We ran DFT-HSE06 on trigonal Na2LiRhH6 (space group #164) and found that its a-axis lattice constant is 5.204 Å, its c-axis length is 4.964 Å, its calculated density is 2.309 g/cm3, its ⟨dNN⟩ is 1.836 Å, its minimum first-shell distance around Na is 2.380 Å and its distance from sodium to the furthest atom in its first coordination sphere is 2.623 Å.
We ran AM05 on tetragonal La2O2Se (space group #139) ((001) plane strained biaxially by -0.5%) and found that its calculated band gap Eg is 2.44 eV.
When GeIBr (space group Pmn21) is calculated with DFT-HSE06, the calculated Eg^dir is 2.450 eV.
When trigonal ZrFe5O3 (space group #157) is calculated with DFT-r2SCAN, the cell volume per atom is 11.5 Å³ per atom.
We ran DFT-PBEsol on tetragonal NbRhNi2 (space group #123) and found that its min. optical phonon freq. at Γ (imag. as negative) is 151.2 cm⁻¹, its ρph(300 K) in the ab plane is 9.869 μΩ·cm, its ρph(300 K) along c is 10.67 μΩ·cm, its EPC constant λ is 0.072 and its electronic mean free path at T = 300 K is 50.01 nm.
When tetragonal Ca2OTe (space group #129) is calculated with DFT-r2SCAN (remark: doubtful: two programs disagree under PBEsol), the heat of formation is -2.55 eV per atom.
When tetragonal NaMg2AlTe4 (space group #121) (at 1.5 GPa) is calculated with DFT-HSE06, the calculated band gap Eg is 2.98 eV.
We ran WC on NiAs-type PtSn ((11-20) plane strained biaxially by +1.6%) (remark: without LO-TO splitting) and found that its maximum zone-center phonon frequency (no LO-TO splitting) is 168 cm⁻¹.
When trigonal BaPtWO6 (space group #149) is calculated with r²SCAN+D3(BJ), the heat of formation is -2.02 eV per atom.
When hexagonal LiO (space group P63/mmc) is calculated with WC, the calculated band gap Eg is 2.14 eV. Measurements on it find an optical gap of 3.0 eV (powder, 295 K, UV/Vis diffuse reflectance).
We ran DFT (LDA) on tetragonal InScTi2Ag2 (space group #107) (remark: doubtful: it includes the strain energy of another functional's geometry) and found that its heat of formation is -0.11 eV per atom.
When tetragonal In2AlNSb2 (space group #119) is calculated with HISS, the near-Fermi-level density of states (DOS, window half-width ≈ 0.2 eV) is 0.057 states/eV per atom.
We ran r²SCAN+SOC on trigonal Ta2TiCo9 (space group #164) and found that its near-Fermi-level density of states (DOS, window half-width ≈ 0.4 eV) is 0.896 states/eV per atom.
When rhombohedral TaNb3Se8 (space group #166) is calculated with r²SCAN+rVV10, the near-Fermi-level density of states (DOS, window half-width ≈ 0.4 eV) is 0.519 states/eV per atom.
When trigonal MoNb2AlC2 (space group #156) is calculated with DFT-r2SCAN, the heat of formation is -0.46 eV per atom.
We ran DFT-PBEsol on Ca5Te3SSe (space group Cm) (on the lattice of Sr5Te3SSe) (remark: without LO-TO splitting) and found that its maximum zone-center phonon frequency (no LO-TO splitting) is 196 cm⁻¹.
We ran rev-vdW-DF2 on cubic Zn3HgS4 (space group #215) and found that its cell volume per atom is 21.6 Å³ per atom.
We ran DFT-HSE06 on cubic IrPSe (space group #198) and found that its cell volume per atom is 16.2 Å³ per atom.
When cubic Si4GeC3 (space group #215) (+1.6% biaxial strain parallel to (001), zero out-of-plane strain) is calculated with PBEsol+D3(BJ)+SOC, the calculated band gap Eg is 0.00 eV.
We ran DFT-r2SCAN on triclinic MgSc2Se2Te2 (space group #1) (remark: doubtful) and found that its mh* (harmonic average over directions) is 2.575 m_e.
When cubic TiAuZn2 (space group #225) is calculated with WC, the near-Fermi-level density of states (DOS, window half-width ≈ 0.2 eV) is 0.769 states/eV per atom and the Fermi velocity averaged over the Fermi surface is 2.671 10⁵ m/s.
We ran DFT-HSE06 on orthorhombic Ca2AuZn2 (space group #71) and found that its cell volume per atom is 23.3 Å³ per atom.
We ran DFT (LDA) on orthorhombic Ag2GeS3 (space group #36) and found that its cell volume per atom is 20.9 Å³ per atom. In the lab, it shows a volume of 22.06 Å³/atom (diffraction).
We ran SCAN on orthorhombic Ga2Al3Sb3As2 (space group #44) and found that its calculated band gap Eg is 0.87 eV.